- CuSn2SeS3 [R-3m], neutral Sn antisite on the S site, 28-atom simulation cell: mBEEF near-Fermi-level density of states (DOS, window half-width ≈ 0.4 eV) 0.266 states/eV per atom
- delta′-NbN [P63/mmc]: GGA-PBEsol near-Fermi-level density of states (DOS, window half-width ≈ 0.4 eV) 0.310 states/eV per atom
- VW2B2 [P4/mbm]: r2SCAN+SOC near-Fermi-level density of states (DOS, window half-width ≈ 0.4 eV) 0.421 states/eV per atom
- NiPd5Si3 [Amm2]: r²SCAN near-Fermi-level density of states (DOS, window half-width ≈ 0.4 eV) 0.236 states/eV per atom
- Ti5Ge2Si [Fmmm]: TM near-Fermi-level density of states (DOS, window half-width ≈ 0.4 eV) 1.059 states/eV per atom
- Ru2AlSi [P4/mmm], Ir substituting for Ru, 1 in 16: r²SCAN near-Fermi-level density of states (DOS, window half-width ≈ 0.4 eV) 0.336 states/eV per atom
- Rh [Fm-3m], Ru substituting for Rh, 1 in 27: LDA near-Fermi-level density of states (DOS, window half-width ≈ 0.4 eV) 1.352 states/eV per atom
- BaPt4Pd8 [C2/m], neutral Pd antisite on the Pt site, 26-atom simulation cell: GGA-PBEsol near-Fermi-level density of states (DOS, window half-width ≈ 0.4 eV) 1.209 states/eV per atom
- Ti2Ir2Co2ZnIn [P-4m2], Sn substitutional on In, 1/4 substitution: GGA-PBEsol near-Fermi-level density of states (DOS, window half-width ≈ 0.4 eV) 0.495 states/eV per atom, spin polarization around the Fermi energy 38.50 %, net spin magnetic moment per cell 5.207 μB, largest atomic spin magnetic moment 0.732 μB
- Ba4Pd3Cu [Pmm2], Au substituting for Pd (site 1 of 3), 1 in 12: r2SCAN+rVV10 near-Fermi-level density of states (DOS, window half-width ≈ 0.4 eV) 0.486 states/eV per atom
- Ti8C4N3O [R-3m]: HSE06 near-Fermi-level density of states (DOS, window half-width ≈ 0.4 eV) 0.263 states/eV per atom
- Hf4ZnGeC2 [P-6m2], Sc substitutional on Hf (site 2 of 2), 1/16 substitution: MS1 near-Fermi-level density of states (DOS, window half-width ≈ 0.4 eV) 0.422 states/eV per atom
- Ti2TaRuAl4 [Pmm2], neutral Ti antisite on the Ta site, 32-atom simulation cell: TASK near-Fermi-level density of states (DOS, window half-width ≈ 0.4 eV) 0.577 states/eV per atom
- Ti2Zn5Sn [Pbam]: HISS near-Fermi-level density of states (DOS, window half-width ≈ 0.4 eV) 0.316 states/eV per atom
- Mg2HfIn [P4/mmm], Ga substitutional on In, 1/8 substitution: N12 near-Fermi-level density of states (DOS, window half-width ≈ 0.4 eV) 0.434 states/eV per atom
- Pd13Ag3 [Amm2], Cu substitutional on Pd (site 5 of 7), 1/26 substitution: r²SCAN near-Fermi-level density of states (DOS, window half-width ≈ 0.4 eV) 1.284 states/eV per atom
- Au5Ag4 [I4/mmm], Hg substitutional on Au (next to 4 Ag and 8 Au), 1/15 substitution: r2SCAN+D3(BJ) near-Fermi-level density of states (DOS, window half-width ≈ 0.4 eV) 0.290 states/eV per atom
- Ag3Cu2Al5 [Cm], neutral Ag-on-Al antisite (next to 5 Ag, 6 Al and 1 Cu), 30-atom cell: HSE06 near-Fermi-level density of states (DOS, window half-width ≈ 0.4 eV) 0.202 states/eV per atom
- TiPtSe3Te [Cm]: r2SCAN+D3(BJ) near-Fermi-level density of states (DOS, window half-width ≈ 0.4 eV) 0.422 states/eV per atom
- ordered In0.5Ga0.5Sb [C222], Cd substitutional on In, 1/8 substitution: OFR2 near-Fermi-level density of states (DOS, window half-width ≈ 0.4 eV) 0.387 states/eV per atom
- ordered ZrTa0.5Nb0.5Ge [Immm]: GGA-PBEsol near-Fermi-level density of states (DOS, window half-width ≈ 0.4 eV) 0.510 states/eV per atom
- AgGa2Se4 [P-42m], Cd substitutional on Ag, 1/4 substitution: vdW-DF3-opt2 near-Fermi-level density of states (DOS, window half-width ≈ 0.4 eV) 0.397 states/eV per atom
- MoCoP [Pnma]: LDA near-Fermi-level density of states (DOS, window half-width ≈ 0.4 eV) 0.689 states/eV per atom
- Ru2B3 [P6_3/mmc]: optB86b-vdW near-Fermi-level density of states (DOS, window half-width ≈ 0.4 eV) 0.214 states/eV per atom
- HfZr2Ag [P4/mmm]: LDA near-Fermi-level density of states (DOS, window half-width ≈ 0.4 eV) 0.869 states/eV per atom
- TaIrCo4 [F-43m], neutral Co-site vacancy, 24-atom simulation cell: r²SCAN near-Fermi-level density of states (DOS, window half-width ≈ 0.4 eV) 0.938 states/eV per atom, spin polarization around the Fermi energy -50.91 %, net spin magnetic moment per cell 26.77 μB, largest atomic spin magnetic moment 1.885 μB
- ordered W2SnTe3.5S0.5Se2 [P1]: r2SCAN+rVV10 near-Fermi-level density of states (DOS, window half-width ≈ 0.4 eV) 0.342 states/eV per atom
- SrHfPd2 [P4/mmm], neutral Hf antisite on the Pd site, 32-atom simulation cell: r²SCAN near-Fermi-level density of states (DOS, window half-width ≈ 0.4 eV) 0.673 states/eV per atom
- Mo3Co2PtAl2 [Pm], neutral Al antisite on the Mo site (site 3 of 3), 32-atom simulation cell: GGA-PBEsol near-Fermi-level density of states (DOS, window half-width ≈ 0.4 eV) 0.955 states/eV per atom, spin polarization around the Fermi energy -0.17 %, net spin magnetic moment per cell 0.247 μB, largest atomic spin magnetic moment 0.098 μB
- Ir5Ge7 [I4mm], Ru substitutional on Ir (5-fold site), 1/15 substitution: r2SCAN+rVV10 near-Fermi-level density of states (DOS, window half-width ≈ 0.4 eV) 0.392 states/eV per atom
- Pt3Cu2Al10 [C2/m], neutral Cu vacancy, 45-atom cell: HISS near-Fermi-level density of states (DOS, window half-width ≈ 0.4 eV) 0.298 states/eV per atom
- L12 Fe3Ga: HSE06 near-Fermi-level density of states (DOS, window half-width ≈ 0.4 eV) 0.383 states/eV per atom, spin polarization around the Fermi energy -43.13 %, largest atomic spin magnetic moment 2.827 μB [experiment: Fe3Ga (Fm-3m): ordered moment = 2.5 μB (for Fe)]